Calculated properties

SrPb₃S₄ (space group #221)
functional: DFT-HSE06
calculated Eg^dir: 0.90 eV

Ba₂FeO₃ (space group #14)
functional: r2SCAN+U
formation enthalpy: -2.4 eV per atom

Tm₅Si₃C (space group #193)
functional: DFT-r2SCAN
remark: 4f levels left out
calculated E_gap: 0.0 eV

La₂CeAs₃ (space group #139)
functional: DFT-r2SCAN
mean atomic volume: 29 Å³/atom

SbCl2F (space group Ama2)
functional: r2SCAN+D4
formation enthalpy: -1.5 eV per atom

lithium zinc thiophosphate (LiZnPS₄) (space group #113)
functional: DFT-HSE06
calculated E_gap: 3.7 eV
experiment: LiZnPS4 (I-4): optical gap = 3.38 eV (at an unstated temperature)

TiVMoB₇ (space group #166)
functional: PBEsol, quasi-harmonic to first order
average linear thermal expansion coefficient at 300 K (PBEsol): 5.2 ppm/°C
average linear thermal expansion coefficient from 300 to 1000 K calculated with PBEsol: 7.3 ppm/°C
Grüneisen γ (PBEsol, 300 K): 1.45
thermal pressure coefficient αK_T at 300 K (PBEsol): 4.38 MPa/K

BaCrAs₂ (space group #44)
functional: DFT-PBE
theoretical density: 5.73 g/cm³
E_hull (compound itself excluded from the hull): 58 meV atom⁻¹
E_coh: 3.58 eV per atom
DOS at the Fermi level: 0.67 per eV per atom

V3P3N8 (space group R-3m), no spin
functional: DFT-PBE
theoretical density: 4.83 g/cm³
E_coh: 5.36 eV per atom
DOS at the Fermi level: 0.34 per eV per atom

Co5Pt (space group P-62m)
functional: DFT-r2SCAN
magnetization M: 1.6 μ_B/atom

Li₇Sn (space group #225)
functional: DFT-r2SCAN
theoretical density: 1.83 g/cm³
E_coh: 1.96 eV per atom
DOS at the Fermi level: 0.36 per eV per atom

LiAsSe₂ (space group #29)
functional: DFT-r2SCAN
magnetization M: 0.0 μ_B/atom

GeB2O3F2 (space group C2/m)
functional: r2SCAN+D4
magnetization M: 0.0 μ_B/atom

MoTcS₂Br₂ (space group #44)
functional: DFT-r2SCAN
calculated Eg^dir: 0.46 eV

sodium manganese dioxide (NaMnO₂) (space group #122)
functional: DFT-r2SCAN
mean atomic volume: 12 Å³/atom
experiment: NaMnO2 (C2/m): volume = 10.70 Å³/atom (diffraction)

CH₃SI (space group #4)
functional: rev-vdW-DF2
mean atomic volume: 17 Å³/atom

Rb3Lu3Te2S4 (space group P-3m1)
functional: DFT-r2SCAN
electronic dielectric permittivity εel (r2SCAN meta-GGA): 5.26

orthorhombic barium orthosilicate (space group #62)
functional: DFT-r2SCAN
magnetization M: 0.0 μ_B/atom

Ca3Al2Si3O12 (space group Ia-3d)
functional: DD-r2SCANH
calculated E_gap: 9.0 eV

RbGaH₂ (space group #62)
functional: DFT-r2SCAN
mean atomic volume: 20 Å³/atom
experiment: volume = 19.94 Å³/atom (298 K, diffraction)

Ca₃Lu₂Hf₃O₁₂ (space group #1)
functional: DFT-r2SCAN
formation enthalpy: -3.7 eV per atom

Ca3NF3 (space group Pm-3m)
functional: DFT-HSE06
calculated E_gap: 3.4 eV

Ta₅Zn₁₈ (space group #164)
functional: DFT-r2SCAN
mean atomic volume: 15 Å³/atom

CaBeVN3 (space group P21)
functional: DFT-HSE06
magnetization M: 0.0 μ_B/atom